Computed values

PET-MAD-S 1.6+D3(BJ) (machine-learned potential) gives W2MoS6 (Cm, No. 8) a ΔEf of -1.03 eV/atom.

PBE predicts that Li2TaNbO6 (Amm2, No. 38) has a ΔEf of -2.55 eV/atom.

PET-OMAD-S (machine-learned potential) predicts that Sc3InN4 (P2/c, No. 13) has an average volume per atom of 11.5 Å³ per atom.

rSCAN gives a two-dimensional (2D) nanosheet of alpha-germanium selenide (Pnma, No. 62) (thickness of 2 layers) an ionization energy of 4.74 eV. In the lab, GeSe (orthorhombic layered, Pnma) shows an ionisation energy of 5.48 eV (XPS).

r2SCAN gives the Fe_Pd defect (next to 3 Au, 2 In, 3 Pd and 3 Sn) in Pd2AuInSn (P3m1, No. 156) (sublattice concentration 1/12) a cell length a of 4.453 angstrom, a c-axis lattice parameter of 5.598 angstrom, a mean distance between the dopant and its 11 nearest neighbours of 2.792 angstrom and a per-atom volume change ΔV/V0 of -0.489 %.

LDA gives the Li3Ga2AlO6(100) surface (C2/m, No. 12) (thickness t = 12.9 Å) a specific surface energy of 1.92 J/m^2.

PBEsol predicts that In2PSb (P3m1) has a lowest optical phonon frequency at Γ (imaginary shown as negative) of 32.52 cm-1.

PBE+D3(BJ) predicts that a two-dimensional (2D) nanosheet of GeCrTe3 (R-3, No. 148) (thickness of 2 layers) has a cleavage energy of 0.45 J/m^2.

MACE-MPA-0 (machine-learned potential) predicts that AuGa (Pnma) has a ΔEf of -0.24 eV/atom.

LDA gives the H_i^{×} defect in RuZnB4 (Pmm2, No. 25) (24-site supercell) a density of states within about 0.4 eV of the Fermi energy of 0.323 states/eV per atom.

PET-OMAD-S (machine-learned potential) gives Zn5S2Se3 (I-4m2, No. 119) an average volume per atom of 21.1 Å³ per atom.

LDA gives the (10-10) surface of 2H-SiC (P63mc) (10.7 Å film, hydrogen-capped) (remark: doubtful: it includes the strain energy of another functional's geometry) a γ (relative to bulk and molecular H2) of -0.100 J/m^2.